DFT results

* hcp aluminum [P6_3/mmc, No. 194], +3% shear strain between [1-100] and [11-20]: PET-OMAD-S (machine-learned potential) lowest ω_opt(Γ) (< 0 if imaginary) 128.0 cm⁻¹
* Ir2NiCuAl8 [C222]: SevenNet-0 (machine-learned potential) lowest ω_opt(Γ) (< 0 if imaginary) 36.95 cm⁻¹
* MnRhNiGe [F-43m]: RPBE lowest ω_opt(Γ) (< 0 if imaginary) 141.9 cm⁻¹
* TaMoTe4 (tantalum molybdenum telluride) [Pm, No. 6]: vdW-DF-cx lowest ω_opt(Γ) (< 0 if imaginary) 46.00 cm⁻¹
* intermetallic Ag2CuSn [P3m1, No. 156]: MACE-MPA-0 (machine-learned potential) lowest ω_opt(Γ) (< 0 if imaginary) 15.12 cm⁻¹
* CdHgTe2 [P3m1], at 2 GPa: Stillinger-Weber (force field) lowest ω_opt(Γ) (< 0 if imaginary) 45.53 cm⁻¹
* thallium bromide, atomically thin sheet, +3.2% biaxial strain in its plane: PBE lowest ω_opt(Γ) (< 0 if imaginary) 19.85 cm⁻¹
* Be3La2P4 (beryllium lanthanum phosphide) [P-6m2, No. 187], -0.75% biaxial strain in the (0001) plane: PET-OMAD-S (machine-learned potential) lowest ω_opt(Γ) (< 0 if imaginary) -38.54 cm⁻¹
* CrN2O2Sc2 [P-6m2, No. 187]: MACE-MPA-0 (machine-learned potential) lowest ω_opt(Γ) (< 0 if imaginary) -156.1 cm⁻¹
* ordered AlAs0.75P0.25 [P-43m, No. 215]: GFN1-xTB (tight binding) lowest ω_opt(Γ) (< 0 if imaginary) 65.57 cm⁻¹
* ordered Ga0.5Al0.5N [P3m1, No. 156]: PBE lowest ω_opt(Γ) (< 0 if imaginary) 88.53 cm⁻¹, direction-averaged optical dielectric constant 5.209, directionally averaged long-wavelength refractive index 2.282, refractive index difference ne − no 0.037 [experiment: Ga0.5Al0.5N (alloy, P63mc): electronic permittivity = 4.4 (film, in the basal plane, infrared ellipsometry)]
* Hg2O [Pn-3m]: r²SCAN lowest ω_opt(Γ) (< 0 if imaginary) -270.1 cm⁻¹